DFT results

Nb3MoN4 (space group Pmm2), uniaxially strained by +3% along [010]; r2SCAN; volume per atom 10.9 Å³/atom
ferroelectric orthorhombic zirconium dioxide, (001) in-plane biaxial strain of -2%; PBEsol; volume per atom 10.9 Å³/atom [experimental value: unstrained ZrO2 (Pca21): volume = 11.28 Å³/atom (diffraction)]
Ba5V2BiO10 (space group Cm); PBE+U; volume per atom 16.9 Å³/atom
Ti2PtNiSi4 (space group Pm), (001) in-plane biaxial strain of -1%; LDA; volume per atom 14.0 Å³/atom
PtAu4 (space group Immm); PBEsol; volume per atom 16.6 Å³/atom
tin monoxide (SnO) (space group Cmc21), at 1.5 GPa; PBE+D3(BJ); volume per atom 16.7 Å³/atom [experimental value: SnO (Cmc21) at ambient pressure: volume = 19.88 Å³/atom (diffraction)]
Nb3Co3Ge2Si (space group P-62m); PBEsol; volume per atom 13.6 Å³/atom
Sr2TiSnO6 (space group P4/mmm); PBEsol+U; volume per atom 12.8 Å³/atom
Zr3GeO8 (space group I-42m), uniaxially strained by -1% along [110]; PET-MAD-S 1.6 (machine-learned potential); volume per atom 10.9 Å³/atom [experimental value: unstrained Zr3GeO8 (I-42m): volume = 10.91 Å³/atom (diffraction)]
In5AlN6 (space group P3m1), (0001) in-plane biaxial strain of -0.75%; GFN1-xTB (tight binding); volume per atom 16.4 Å³/atom
ordered Al0.5Ga0.5P (space group P-4m2), uniaxially strained by -1.5% along [110]; PBE; volume per atom 20.8 Å³/atom
WTiC2 (space group R-3m); LDA; volume per atom 9.9 Å³/atom
Mg2Al5 (space group I4/mmm), -2.4% uniaxial strain along [110]; PBEsol; volume per atom 17.5 Å³/atom
ordered Ta0.75Nb0.25Al2 (space group P3m1); PBEsol; volume per atom 15.5 Å³/atom
BiIn3O6 (space group R3), (0001) in-plane biaxial strain of -1%; LDA; volume per atom 13.3 Å³/atom
TiTaN2 (space group I41/amd); PBE; volume per atom 10.2 Å³/atom
TiWC (space group P3m1), at 5 GPa; r2SCAN; volume per atom 12.3 Å³/atom
CsAlSiO4 (space group P1); PBEsol; volume per atom 16.3 Å³/atom [experimental value: CsAlSiO4 (Pna21): volume = 16.22 Å³/atom (diffraction)]
Pb3Hg3Se2Te4 (space group P3m1); PET-MAD-S 1.6 (machine-learned potential); volume per atom 38.9 Å³/atom
AuGaSeTe (space group P4mm); r2SCAN; volume per atom 27.1 Å³/atom
silica (SiO2) (space group C2); PBE; volume per atom 17.5 Å³/atom [experimental value: SiO2 (P3121): volume = 12.58 Å³/atom (diffraction)]
GaAlBN3 (space group P3m1), at 12 GPa; PET-MAD-S 1.6 (machine-learned potential); volume per atom 8.8 Å³/atom
SnGeSiS6 (space group Cc); r2SCAN; volume per atom 24.6 Å³/atom
PbTi2SnO6 (space group P4/mmm), at 1.5 GPa; PBEsol; volume per atom 11.9 Å³/atom
ordered NbAs0.25P0.75 (space group Pmm2), (001) in-plane biaxial strain of -2%; r2SCAN; volume per atom 16.0 Å³/atom
Al4P3N (space group P-43m); PET-MAD-S 1.6 (machine-learned potential); volume per atom 17.5 Å³/atom
boron nitride (BN) (space group P-6m2); GFN1-xTB (tight binding); volume per atom 9.3 Å³/atom [experimental value: BN (F-43m): volume = 5.91 Å³/atom (diffraction)]
rutile-type iridium oxide, (001) in-plane biaxial strain of -1.5%; PET-OMAD-S (machine-learned potential); volume per atom 10.3 Å³/atom [experimental value: unstrained IrO2 (P42/mnm): volume = 10.68 Å³/atom (diffraction)]
BiAuNiSn (space group P3m1); PBE; volume per atom 21.8 Å³/atom
Ga2AsBi (space group P-4m2); PBEsol; volume per atom 22.0 Å³/atom
ordered In0.75Ga0.25Te0.5Se0.5 (space group F222); PBE; volume per atom 30.1 Å³/atom
rock-salt zirconium nitride; r2SCAN; volume per atom 12.1 Å³/atom [experimental value: volume = 11.99 Å³/atom (diffraction)]